Simulation summary

Calculations on hexagonal WAl5 in #182 with DFT-LDA yield a density of states within about 0.4 eV of the Fermi energy of 0.192 states/eV per atom.
With optPBE-vdW, we obtain for tetragonal CoNi3(110) surface in #123 (6.9 Å thick) a magnetization M of 0.9 μB/atom.
With HSE12s, we obtain for the (110) surface of AgHS in Ama2 (8.6 Å film) an EA of 3.4 eV.
Calculations on a nanosheet of rhombohedral Bi2Se2Te in #160 (2-layer) with r2SCAN+D4 (remark: doubtful) yield an ionization potential (IP) of 5.1 eV.
Calculations on a neutral missing Ca atom in tetragonal CaNiSi3 in #107 (supercell of 25 atoms) with r2SCAN+rVV10 yield a density of states within about 0.4 eV of the Fermi energy of 0.299 states/eV per atom.
With TM, we obtain for hexagonal CaNb6Sn6 in #191 a density of states within about 0.4 eV of the Fermi energy of 0.515 states/eV per atom.
With r2SCAN+SOC, we obtain for cubic Pd2AgSb(110) surface in #225 (6.8 Å thick) a WF of 4.7 eV.
With DFT (PBEsol), we obtain for orthorhombic TaMoRuPt in #47 an atomic volume of 15 Å3/atom.
Calculations on rhombohedral CdHfO3 (cadmium hafnate) in #148 with DFT (PBEsol) yield an onset energy of strong light absorption (abs. coeff. 10/μm) of 4.012 eV, a R(589 nm) of 15.02 %, a real part of the complex refractive index at 589 nm of 2.266, an extinction coefficient at 589 nm of 0.000, a real part of the complex refractive index at 193 nm of 2.347 and an extinction coefficient at 193 nm of 1.423.
Calculations on As at the Sn position in trigonal NiAuSnSb in #156 (on 1 of 9 sublattice sites) with r2SCAN+rVV10 yield a substitution energy of 0.4 eV.
With hybrid DFT (HSE06), we obtain for Al at the Fe position (site 1 of 2) in α-iron(II) molybdate (on 1 of 4 sublattice sites) (remark: doubtful: the cell isn't fully relaxed) a substitution energy of -2.3 eV.
Calculations on Be at the Sn position in rutile tin dioxide (on 1 of 8 sublattice sites) with DD-r2SCANH yield a calculated largest eigenvalue gap in the neighborhood of the Fermi level of 3.158 eV and a calculated occupied-unoccupied gap of 0.000 eV. As measured, undoped SnO2 (P42/mnm) has a band gap of 3.6 eV (300 K, optical).